DFT results

Crystal  Symmetry  System  Theory  Volume [A^3/atom]  observed
lanthanum palladium arsenide (LaPdAs)  P-6m2, No. 187  -  sX-LDA  21.5  -
potassium thallium oxide (KTlO)  C2/m, No. 12  +0.8% uniaxial strain along [100]  HSE06  24.1  unstrained KTlO (C2/m): volume 23.41 Å³/atom (diffraction)
PdTe  Fm-3m  +1.5% biaxial strain in the (001) plane  r2SCAN+rVV10  21.9  unstrained PdTe (P63/mmc): volume 21.17 Å³/atom (diffraction)
lanthanum yttrium lutetium oxide (La3YLu2O9)  P3m1, No. 156  +0.5% uniaxial strain along [0001]  r2SCAN  14.7  -
MoPtTe4  P-6m2  -  rev-vdW-DF2  25.5  -
In2BAl2N5  I-4m2, No. 119  -  r2SCAN  11.3  -
IrPtNi2Al4 intermetallic  I4mm, No. 107  -1.5% uniaxial strain along [110]  MACE-MPA-0 (machine-learned potential)  13.3  -
lead zinc tin telluride (Pb2ZnSnTe4)  R3m, No. 160  -  PBEsol  30.0  -
Mn2Co3Pt4Ni3  P2/m  +1.5% biaxial strain in the (001) plane  MACE-MPA-0 (machine-learned potential)  13.3  -
SbIn3S4Te2  Cm, No. 8  -1.6% uniaxial strain along [001]  HSE06  32.9  -
ordered KAuSe0.5S2.5  C2, No. 5  -  OFR2  25.8  -
Si5C3Ge2  P3m1  -  PBEsol  13.6  -
BaCdO2  P4/mmm  -  r2SCAN+rVV10  17.2  BaCdO2 (Pnma): volume 16.86 Å³/atom (diffraction)
Na2TlNbO4  I-42m  +1% biaxial strain in the (110) plane  PBEsol  16.4  -
molybdenum hexafluoride  P-31m, No. 162  -  r2SCAN+D3(BJ)  13.6  MoF6 (Pnma): volume 14.21 Å³/atom (diffraction)
magnesium cadmium tin oxide (MgCd2SnO4)  Imm2, No. 44  at 10 GPa  PET-MAD-S 1.6 (machine-learned potential)  12.9  -
SiHBr3  P6_3, No. 173  at 4 GPa  vdW-DF2  24.8  -
magnesium lead mercury telluride (Mg2PbHg4Te7)  R3m, No. 160  -  HSE06  36.4  -
Ca4RhAg3 intermetallic  R-3m, No. 166  -  PET-MAD-S 1.6 (machine-learned potential)  23.4  -
MnYOTe2  C2/m, No. 12  -  PET-OMat-S (machine-learned potential)  22.4  -
Rb2SiAsP  Ima2, No. 46  -  HSE06  31.4  -
cesium tin bismuth bromide (CsSnBiBr6)  P-31m, No. 162  -  HSE06  43.6  -
calcium vanadium oxide (CaV7O12)  Im-3, No. 204  -  PBEsol  10.0  -
ordered GaP0.25As0.75  Amm2, No. 38  -  PBEsol  22.0  -
manganese nickel germanide (Mn2NiGe)  P4/mmm, No. 123  -  PET-OMat-S (machine-learned potential)  12.3  -
scandium hafnium nitride (ScHfN)  P-6m2, No. 187  at 10 GPa  SCAN+rVV10  14.2  -
Mg2BeZn2Te5  I-4m2  -1.6% uniaxial strain along [110]  HSE06  29.1  -
Cu3SbTe4  I-42m, No. 121  +3% biaxial strain in the (001) plane  PET-OMat-S (machine-learned potential)  29.0  -
SnZnCu2SSe3  P1, No. 1  -  PET-MAD-S 1.6 (machine-learned potential)  22.3  -
manganese bismuth oxide (MnBiO)  R-3m, No. 166  -  SevenNet-0 (machine-learned potential)  20.3  -
ordered Ta2.75Nb0.25Cr  Pm-3m, No. 221  -  r2SCAN  16.4  -
BaBi2 intermetallic  P2_1/m, No. 11  -  MACE-MPA-0 (machine-learned potential)  38.7  -